First-principles data

When MnScO₃ in No. 185 is calculated with r2SCAN, the average volume per atom is 10.9 Å³/atom.
We ran PBE on GdPdCd in P-62m and found that its average volume per atom is 22.5 Å³/atom. Experiment gives GdPdCd (P-62m) a volume of 21.67 Å³/atom (diffraction).
We ran r2SCAN+rVV10 on CsScI₃ in No. 194 and found that its average volume per atom is 39.9 Å³/atom.
When H2BrClO5 in Cm is calculated with r2SCAN+D4, the average volume per atom is 14.5 Å³/atom.
When ScNiAl₂ in No. 63 is calculated with r2SCAN, the average volume per atom is 15.8 Å³/atom.
We ran PBE on TaO(PO4) in P4/nmm and found that its average volume per atom is 12.3 Å³/atom. Measurements on TaO(PO4) (P21/c) find a volume of 14.08 Å³/atom (diffraction).
We ran r2SCAN on Mn4Co2GaSi in C2 and found that its average volume per atom is 12.8 Å³/atom.
When Li5AlO4 in P2221 is calculated with r2SCAN, the average volume per atom is 8.9 Å³/atom. Measurements on Li5AlO4 (Pmmn) find a volume of 9.35 Å³/atom (diffraction).
When TlHgF₃ in No. 62 is calculated with r2SCAN, the average volume per atom is 17.9 Å³/atom.
When CaAu₈ in No. 162 is calculated with r2SCAN, the average volume per atom is 18.3 Å³/atom.
When Na₂GeO₃ in No. 36 is calculated with r2SCAN, the average volume per atom is 13.8 Å³/atom. Experiment gives Na2GeO3 (Cmc21) a volume of 13.78 Å³/atom (diffraction).
We ran PBE on EuAl₂C₂ in No. 164 and found that its average volume per atom is 13.6 Å³/atom.
We ran HSEsol on ordered MgTe₀.₅S₀.₅ in No. 122 and found that its average volume per atom is 27.2 Å³/atom.
When calcium ferrite-type MgAl₂O₄ in No. 62 is calculated with r2SCAN, the average volume per atom is 8.6 Å³/atom. Experiment gives MgAl2O4 (Fd-3m) a volume of 9.42 Å³/atom (diffraction).
We ran r2SCAN+U on Ba4CoO5 in R-3m and found that its average volume per atom is 21.4 Å³/atom.
We ran r2SCAN+U+rVV10 on Mn₄AsCl₅ in No. 25 and found that its average volume per atom is 23.4 Å³/atom.
We ran r2SCAN on Li₂AuSn in No. 216 and found that its average volume per atom is 17.0 Å³/atom. Experiment gives it a volume of 16.68 Å³/atom (diffraction).
When KCu2P in R-3m is calculated with r2SCAN, the average volume per atom is 24.6 Å³/atom.
We ran r2SCAN on CePdSb in No. 186 and found that its average volume per atom is 24.6 Å³/atom.
When KBePO₄ in No. 173 is calculated with PBE, the average volume per atom is 12.8 Å³/atom. Measurements on KBePO4 (Pna21) find a volume of 12.51 Å³/atom (diffraction).
We ran r2SCAN+U on AgMnF₆ in No. 83 and found that its average volume per atom is 14.8 Å³/atom.
We ran r2SCAN on LiMoF₆ in No. 148 and found that its average volume per atom is 12.8 Å³/atom.
We ran r2SCAN on CdCN₂ in No. 166 and found that its average volume per atom is 13.2 Å³/atom. Measurements on CdCN2 (R-3m) find a volume of 13.10 Å³/atom (diffraction).
We ran HSE06 on Na₂LiFeF₆ in No. 225 and found that its average volume per atom is 11.8 Å³/atom.